Q: What does r2SCAN meta-GGA give for the Mössbauer signal from 197Au nuclei in Y3Au2In (P4/mmm, No. 123)?
A: The quadrupole splitting (Au) is 0.38 mm/s, the field gradient Vzz (Au) is 3.54 ×10²¹ V/m² and the field gradient's asymmetry (Au) is 0.00.

Q: What does r2SCAN with HSE06 band edges give for the point defect Nb_Zr in Sr2ZrO4 (Pbam, No. 55) (under the most favorable growth conditions for the defect)?
A: The formation energy with Fermi level at valence band top (charge +1) is -3.54 eV, the formation energy with Fermi level at valence band top (charge 0) is 0.51 eV and the formation energy with Fermi level at valence band top (charge -1) is 5.43 eV.

Q: What does r2SCAN meta-GGA give for the Mössbauer signal from 197Au nuclei in ZrNiAuAl (P63mc, No. 186)?
A: The quadrupole splitting (Au) is -0.25 mm/s, the field gradient Vzz (Au) is -2.35 ×10²¹ V/m² and the field gradient's asymmetry (Au) is 0.00.

Task: estimate the DD-RSH-CAM result for the point defect Al_C in Sc4C3 (I-43d, No. 220).
Answer: transition level above valence band (0/-1) 0.05 eV and transition level below conduction band (0/-1) 0.81 eV

Q: What does G0W0 from HSE06 give for BaCrO4 (Pnma, No. 62) (at the r2SCAN geometry)?
A: The theoretical band gap is 5.36 eV.
Measurements on it find a band gap of 2.63 eV (powder, UV-visible diffuse reflectance).

Q: What does HSE06 hybrid DFT give for CuNi2O4 (Fd-3m, No. 227)?
A: The sizes of the largest moments within atomic spheres (Ni) is 1.01 μB and the sizes of the largest moments within atomic spheres (Cu) is 0.77 μB.

Q: What does r2SCAN meta-GGA give for the 193Ir Mössbauer spectrum of MgNbNiIr (F-43m)?
A: The quadrupole splitting (Ir) is 0.17 mm/s, the field gradient Vzz (Ir) is 1.11 ×10²¹ V/m² and the field gradient's asymmetry (Ir) is 0.00.

Task: estimate the r2SCAN+rVV10 result for Cu3VSe4(100) (P-43m) grown on NdSF(001) (P4/nmm).
Answer: work of separation 0.69 J/m² and interface dipole 0.17 eV

Task: estimate the r2SCAN with spin–orbit coupling result for mobile holes (h⁺) in orthorhombic Ta2NiSe5 (remark: The undoped crystal's own electrons and holes change the coefficient by 10 μV/K or more up to 10²⁰ per cm³ at 300 K, up to 10²¹ at 600 K and up to 10²¹ at 900 K, and the second set's often at heavier doping and lower temperature too. Those values, of which some even have their sign reversed, hang on the overlap, and on giving electrons and holes the same relaxation time. r2SCAN can close a real gap).
Answer: Seebeck coefficient at 300 K (doping 1e+18 per cm³) -2 μV/K and Seebeck coefficient at 300 K (doping 1e+19 per cm³) 0 μV/K

Task: estimate the r2SCAN with HSE06 band edges result for a Rb antisite on the Li site in Rb2Li2SiO4 (#2) (most favourable growth environment for this defect, position 2i, (x, y, z) = (0.2, 0.59, 0.42)).
Answer: formation energy with Fermi level in mid gap 1.92 eV

Task: estimate the r2SCAN meta-GGA result for amorphous Zr45Si29Ti20Mo6 (remark: a learned potential made the glass; the density missed its lab check).
Answer: Young's modulus 116.949 GPa, mean coordination by solid-angle shells 11.927 and mean bond length by solid-angle shells 2.991 Å

Q: What does r2SCAN meta-GGA give for SmMoO4Cl (C2/m, No. 12)?
A: The rms displacement at 298 K (O, a) is 0.118 Å, the rms displacement at 298 K (O, b) is 0.137 Å, the rms displacement at 298 K (O, c) is 0.117 Å, the rms displacement at 298 K (Cl, a) is 0.099 Å, the rms displacement at 298 K (Cl, b) is 0.209 Å and the rms displacement at 298 K (Cl, c) is 0.102 Å.

Task: estimate the r2SCAN meta-GGA result for Zr2CoIr (Amm2, No. 38).
Answer: magnon bandwidth 357 meV and fastest magnon speed 59 km/s

Task: estimate the r2SCAN meta-GGA result for Sr3Co(CN)3 (P63/m, No. 176) (at 300 kelvin).
Answer: lattice thermal conductivity within one 100 nm grain (a) 1.5 W/(m K), lattice thermal conductivity within one 100 nm grain (b) 1.5 W/(m K) and lattice thermal conductivity within one 100 nm grain (c) 3.2 W/(m K)

Q: What does r2SCAN meta-GGA give for the 197Au Mössbauer spectrum of Mg2Pd5Au (I4/mmm)?
A: The quadrupole splitting (Au) is -1.48 mm/s, the field gradient Vzz (Au) is -13.9 ×10²¹ V/m² and the field gradient's asymmetry (Au) is 0.00.

Task: estimate the r2SCAN+rVV10 shifted to the HSE06 gap result for CsPtO2 (Cmcm, No. 63).
Answer: direct absorption at 589 nm 33 per μm

Q: What does r2SCAN meta-GGA give for V3Ru3Ir2 (Pmmm, No. 47)?
A: The field gradient Vzz (Ir) is -6.05 ×10²¹ V/m², the field gradient's asymmetry (Ir) is 0.68, the quadrupole coupling size (Ir) is 119 MHz and the highest NQR line (Ir) is 64.1 MHz.

Task: estimate the r2SCAN meta-GGA result for Co3Ru (P-6m2, No. 187) (remark: Frozen waves, with the older PAW data and other k-points and smearing, don't reproduce the mode at 144 cm⁻¹, so its frequency and any shift are doubtful).
Answer: highest mode slope 2.1 cm-1/GPa, highest mode Gruneisen parameter 2.04 and least Gruneisen parameter of modes from 50 cm-1 2.0

Q: What does r2SCAN with HSE06 band edges give for interstitial Lu in Lu2WO6 (P2/c) (in the growth that favours it most)?
A: The formation energy with Fermi level in mid gap is 2.10 eV.

Task: estimate the r2SCAN meta-GGA result for NiIr2Ge4 (C2/m).
Answer: quadrupole coupling size (Ir) 277 MHz and highest NQR line (Ir) 145 MHz

Q: What does r2SCAN+rVV10 shifted to the HSE06 gap give for Bi2N2Se3 (P-1)?
A: The direct absorption at 589 nm is 12 per μm.

Q: What does r2SCAN with spin–orbit coupling give for Y2MnRuSi2 (P-4m2, No. 115)?
A: The orbital moments (spins along c, Mn) is 0.022 μB, the orbital moments (spins along c, Ru) is 0.022 μB and the orbital moments (spins along a, Mn) is 0.020 μB.

Task: estimate the r2SCAN+rVV10 with HSE06 band edges result for GeSe/PbBi2Te4 bilayer (remark: unreliable, as it has next to no gap).
Answer: electron barrier from the lower sheet into the upper 1.855 eV

Task: estimate the r2SCAN+U result for MoOF2 (I4/m, No. 87).
Answer: energy of formation -2.47 eV per atom

Q: What does r2SCAN+rVV10 with HSE06 band edges give for Gd on In's site in CuAu-ordered InAlAs2 (P-4m2) (in the growth that favours it most)?
A: The formation energy with Fermi level at valence band top (charge 0) is 1.95 eV.

Q: What does r2SCAN+rVV10 give for Ba2MnGaS5 (Cmc21, No. 36)?
A: The Neel temperature is 28 K, the mean field temperature is 82 K, the Curie Weiss temperature is 72 K and the fastest magnon speed is 1.2 km/s.

Q: What does r2SCAN+rVV10 give for GaSe on Bi2Te3?
A: The interface dipole is -0.038 eV.

Task: estimate the r2SCAN meta-GGA result for the Mössbauer signal from 197Au nuclei in ScMgAu2Ga2 (P-3m1, No. 164).
Answer: quadrupole splitting (Au) 3.40 mm/s, field gradient Vzz (Au) 32.1 ×10²¹ V/m² and field gradient's asymmetry (Au) 0.00

Task: estimate the r2SCAN meta-GGA result for Pd3Cu2Au2 (C2/m, No. 12).
Answer: quadrupole coupling size (Au) 32.5 MHz and highest NQR line (Au) 16.5 MHz

Task: estimate the r2SCAN+rVV10 result for hcp Dy (P63/mmc, No. 194).
Answer: lattice constant a 3.578 Å and lattice constant c 5.709 Å
Experiment gives it a = 3.592, c = 5.655 Å.

Q: What does r2SCAN+rVV10 with HSE06 band edges give for the point defect Nb_Sn in 2H-SnS2 (remark: further charges may be stable)?
A: The transition level above valence band (0/-1) is 1.86 eV and the transition level below conduction band (0/-1) is 0.46 eV.

Q: What does r2SCAN meta-GGA give for CaNbO2N (Pmc21)?
A: The electron Frohlich coupling is 2.88 and the electron polaron binding is 227 meV.